DFT results

compound  space group  case  functional  remark  calculated band-gap energy [eV]  experimental value
B2 KBr  -  -  GW (G0W0@PBEsol)  -  6.45  KBr (Fm-3m): band gap 7.4 eV
HfPtSe4  P2/m  -  DFT (PBEsol)  doubtful: the gap is so narrow that the bands may be crossed or inverted  0.02  -
Mn6IrAu  P-6m2  -  DFT (r2SCAN)  -  0.00  -
Rb2CuSbBr6  P-3m1  -  PBE+D4  -  1.16  -
Ge2Si  P3m1  -  DFT (PBEsol)  -  0.46  -
GaAlB2N4  Cm  -  DFT (r2SCAN)  -  4.48  -
TaRuSi  Ima2  +2% (001) biaxial strain  DFT (r2SCAN)  -  0.00  unstrained TaRuSi (oI36, Ima2): band gap 0 eV (a metal, no gap)
WAsBr  P-3m1  -  optB86b-vdW  -  0.00  -